First-principles data

r2SCAN meta-GGA run on FeSnMgF6 (C2, monoclinic) finished: unit cell dimension a = 5.264 Å, unit-cell edge length b = 9.550 Å, c-axis lattice parameter = 5.060 Å
r2SCAN meta-GGA run on In3NiPt2La3 (P-62m, hexagonal) finished: unit cell dimension a = 7.687 Å, c-axis lattice parameter = 4.124 Å, calculated density = 9.520 g/cm3, average distance from each atom to its closest neighbor = 2.920 Å, mean bond length at the Ni site for 6-fold coordination = 2.738 Å
r2SCAN meta-GGA run on Ta2WV3C6 (C2/m) finished: unit cell dimension a = 15.80 Å, unit-cell edge length b = 3.049 Å, c-axis lattice parameter = 5.239 Å
r2SCAN meta-GGA run on Mn7PdN2 (P4/mmm), Cl substituting for N, 1 in 8 finished: unit cell dimension a = 4.044 Å, c-axis lattice parameter = 8.069 Å, avg. dopant–NN distance (6 neighbors) = 2.199 Å, relative change in volume per atom = 3.629 %
DFT (PBEsol) run on Al6Zn2Sr (P4/mmm, tetragonal) finished: unit cell dimension a = 4.094 Å, c-axis lattice parameter = 9.827 Å
r2SCAN meta-GGA run on V5P3 (P63/mcm) finished: unit cell dimension a = 6.913 Å, c-axis lattice parameter = 4.778 Å
r2SCAN meta-GGA run on NiMn3 (P6_3/mmc, hexagonal) finished: unit cell dimension a = 4.927 Å, c-axis lattice parameter = 3.935 Å, calculated density = 8.975 g/cm3, average distance from each atom to its closest neighbor = 2.392 Å, minimum interatomic distance = 2.369 Å
r2SCAN meta-GGA run on Ni3Ta (Pm-3n, cubic) finished: unit cell dimension a = 4.609 Å
r2SCAN meta-GGA run on Mo7Nb (P4/mmm, tetragonal), Mo-site vanadium (site 1 of 4), 1 in 28 finished: unit cell dimension a = 4.469 Å, c-axis lattice parameter = 6.326 Å, avg. dopant–NN distance (8 neighbors) = 2.717 Å, relative change in volume per atom = -0.522 %
r2SCAN meta-GGA run on ZnIn2 (Fm-3m), Hg substituting for In, 1 in 16 finished: unit cell dimension a = 6.534 Å, avg. dopant–NN distance (4 neighbors) = 2.820 Å, relative change in volume per atom = -0.370 %
DFT (PBEsol) run on CoTi4Zr (P4/mmm, tetragonal), Zr-site Ta, 1 in 4 finished: unit cell dimension a = 2.950 Å, c-axis lattice parameter = 11.00 Å, avg. dopant–NN distance (12 neighbors) = 2.979 Å, relative change in volume per atom = -1.219 %
r2SCAN meta-GGA run on alpha′-InAg3, In-site Mn, 1 in 8 finished: unit cell dimension a = 4.173 Å, avg. dopant–NN distance (12 neighbors) = 2.917 Å, relative change in volume per atom = -0.842 %
r2SCAN meta-GGA run on WHfSi (Pnma, orthorhombic), Si-site Al, 1 in 8 finished: unit cell dimension a = 6.938 Å, unit-cell edge length b = 3.494 Å, c-axis lattice parameter = 8.200 Å, avg. dopant–NN distance (9 neighbors) = 2.716 Å, relative change in volume per atom = 0.791 %
r2SCAN meta-GGA run on SnIn5Sb3Te (P1, triclinic) finished: unit cell dimension a = 6.595 Å, unit-cell edge length b = 8.061 Å, c-axis lattice parameter = 8.074 Å
r2SCAN meta-GGA run on Ge6Si5C3 (Cm, monoclinic), C-site P (next to 4 Ge), 1 in 6 finished: unit cell dimension a = 25.97 Å, unit-cell edge length b = 3.692 Å, c-axis lattice parameter = 5.145 Å, avg. dopant–NN distance (4 neighbors) = 2.385 Å, relative change in volume per atom = 3.843 %
r2SCAN meta-GGA run on AlPt2Sc3 (C2/m, monoclinic) finished: unit cell dimension a = 15.13 Å, unit-cell edge length b = 3.584 Å, c-axis lattice parameter = 4.369 Å
r2SCAN meta-GGA run on Cu3Pd7 (C2/m, monoclinic) finished: unit cell dimension a = 13.86 Å, unit-cell edge length b = 3.814 Å, c-axis lattice parameter = 5.397 Å
r2SCAN meta-GGA run on FeSi-type ruthenium monosilicide (P2_13, cubic), Ru-site Ti, 1 in 16 finished: unit cell dimension a = 4.717 Å, avg. dopant–NN distance (13 neighbors) = 2.710 Å, relative change in volume per atom = 0.469 %
r2SCAN meta-GGA run on D03 AlCu3, Al-site Fe, 1 in 8 finished: unit cell dimension a = 5.776 Å, avg. dopant–NN distance (8 neighbors) = 2.487 Å, relative change in volume per atom = -0.299 %
r2SCAN meta-GGA run on In6ZnY (P4/mmm, tetragonal) finished: unit cell dimension a = 6.677 Å, c-axis lattice parameter = 4.325 Å
HSE06 hybrid DFT run on tetragonal sodium tetrathioantimonate finished: unit cell dimension a = 7.173 Å, c-axis lattice parameter = 7.357 Å, calculated density = 2.798 g/cm3, average distance from each atom to its closest neighbor = 2.562 Å, minimum interatomic distance = 2.334 Å [experiment: a = 7.16, c = 7.291 Å (tetragonal, powder, structural analysis from earlier work)]
r2SCAN meta-GGA run on BaTiP2S8 (P-3), Si substituting for P, 1 in 6 finished: unit cell dimension a = 5.979 Å, c-axis lattice parameter = 8.621 Å, avg. dopant–NN distance (4 neighbors) = 2.117 Å, relative change in volume per atom = 0.172 %
r2SCAN meta-GGA run on PdHfSi (P2_1/m, monoclinic) finished: unit cell dimension a = 6.572 Å, unit-cell edge length b = 3.900 Å, c-axis lattice parameter = 11.27 Å, calculated density = 10.80 g/cm3, average distance from each atom to its closest neighbor = 2.562 Å, ∠(a, c) of the conventional cell = 90.02 °
DFT (PBEsol) run on zincblende magnesium selenide, Mg-site Rh, 1 in 27 finished: unit cell dimension a = 5.929 Å, avg. dopant–NN distance (4 neighbors) = 2.486 Å, relative change in volume per atom = -0.426 %